Simulation summary

formula	symmetry	system	method	remark	result	lab value
Ba7Ca2Mn3Nb2O20	R-3m	-	r2SCAN+U	-	largest local moment 2.57 μ_B; Js 0.00 T; FM stabilisation energy against the most favourable competing order -17 meV per magnetic atom	-
Si4Y3Zn4	Immm	(121)-oriented surface	r²SCAN	-	γ_surf 0.86 J/m²	-
BaI6K4	R-3c	-	r2SCAN+rVV10	-	calculated density 3.55 g/cc; decomposition energy (negative if stable) 72 meV atom⁻¹; E_coh 3.06 eV atom⁻¹	-
AsCdP	Pna21	-	r²SCAN	-	E_f -0.15 eV atom⁻¹	-
Mg3Ag2	I4/mmm	-	r2SCAN+rVV10	-	shear modulus 32 GPa; modulus of elasticity 81 GPa	-
LaZrSbO6	P312	-	HSE	-	theoretical band gap 5.10 eV	-
B2Fe6Ga	Immm	N_i	r²SCAN	-	binding energy Eb of one inserted N atom -0.74 eV; ΔV on adding one N atom 7.0 Å^3; net cell magnetic moment change ΔM for one added N atom -0.47 μ_B	-
Mn2Zr	P63/mmc	-	r²SCAN	-	E_f -0.17 eV atom⁻¹	formation enthalpy -0.2301 eV/atom (high-temperature drop calorimetry)
Bi4O11V2	P21/c	Pt_Bi	the study of a defect in DD-RSH-CAM (with r2SCAN's lattice and size correction)	-	DD-RSH-CAM acceptor transition level of the defect relative to the valence band maximum 2.13 eV; depth of the deepest CTL from the closest band edge (DD-RSH-CAM functional) 2.13 eV	-
B1 SbSc	-	(100)-oriented surface	RPA, on RPBE's structures	-	OH adsorption energy E_ads calculated within the random-phase approximation (RPA) -0.40 eV	-
Ba5As2O2	C2/m	-	r2SCAN+rVV10	-	average volume per atom 30.7 Å^3/atom	-
I2O6Pb3Se2	C2/c	start: r²SCAN	GW (G₀W₀@r2SCAN)	-	theoretical band gap 4.41 eV	-
Ag3CsTe2	C2/m	-	G₀W₀@r2SCAN (with r2SCAN's spin-orbit coupling added)	-	theoretical lowest direct energy gap at the G0W0 level including spin–orbit interaction 1.14 eV; theoretical difference between the direct and fundamental band gaps (G0W0+SOC) 0.00 eV	-
NbPtSi	Pnma	(112) surface	r²SCAN	on (112), with the saddle 0.52 eV below the gas	ΔE‡_diss from H2O(g) (r²SCAN) 0.00 eV	-
Ga2Ni4Ti3	P-3m1	-	r²SCAN	-	calculated density 7.44 g/cc; decomposition energy (negative if stable) 35 meV atom⁻¹; E_coh 4.76 eV atom⁻¹; DOS(EF) 0.71 per eV per atom	-
Pu2Ni2Sn	P4/mbm	-	r2SCAN+rVV10	-	theoretical band gap 0.00 eV	-
CuPPtSe2	Cmc21	-	r²SCAN	-	E_f -0.44 eV atom⁻¹	-
GaLuPd	Pnma	-	r²SCAN	-	average volume per atom 18.7 Å^3/atom	-
Mn3O6W	R-3	-	r2SCANh	-	theoretical band gap 2.52 eV	-
Cu3VS4	I-42m	-	r2SCAN+rVV10	with most of the surface rearranged	equilibrium crystal shape (ECS) elongation 1; ECS flatness 1.25; surface area fraction of the dominant form on the equilibrium crystal shape 65 %; average surface energy γ_avg of the Wulff particle 0.54 J/m²; formation energy E_f of 5 nm NPs -0.543 eV atom⁻¹; Wulff shape sphericity Ψ 0.90	-
AgZn2BO4	I-42m	-	HSE	-	theoretical smallest direct band-gap energy Eg,dir 3.10 eV	-
InORb	C2/m	-	r2SCAN+rVV10	-	average volume per atom 24.4 Å^3/atom	-
Cu3Sb4Sm3	I-43d	Zn_i	a hydrogen-like model (on r2SCAN's band mass)	a hydrogen-like estimate; 4f levels left out	donor ionization energy 0.00 eV; depth of the defect's deepest level from the nearer band edge 0.02 eV	-
Ba16BiN8O24P7	Cm	-	r2SCANh	-	net magnetization 0.00 μB/atom	-